Simulation summary

- orthorhombic Ti3Pt3Ge2Si in No. 44, +1.6% biaxial strain parallel to (001): hybrid DFT (HSE06) calculated band-gap energy 1.55 eV
- monoclinic C2H4N4 in No. 14: r2SCAN+D3(BJ) cell volume per atom 10.2 Å3/atom; vs lab value: volume = 8.62 Å³/atom (14 K, diffraction)
- hexagonal molybdenum trioxide (MoO3) in No. 191: WC density of states within about 0.2 eV of the Fermi energy 0.169 states/eV per atom, Fermi-surface average of vF 6.249 10⁵ m/s
- tetragonal AgCdSbS4 in No. 82, constrained to the AgCdPS4 lattice: DFT (r2SCAN) harmonic average of the effective mass of holes over crystal directions 0.954 m0, arithmetic mean of the Voigt and Reuss shear moduli 8.37 GPa, Young's modulus (Voigt–Reuss–Hill average) 23.32 GPa, C11 49.28 GPa, C12 25.18 GPa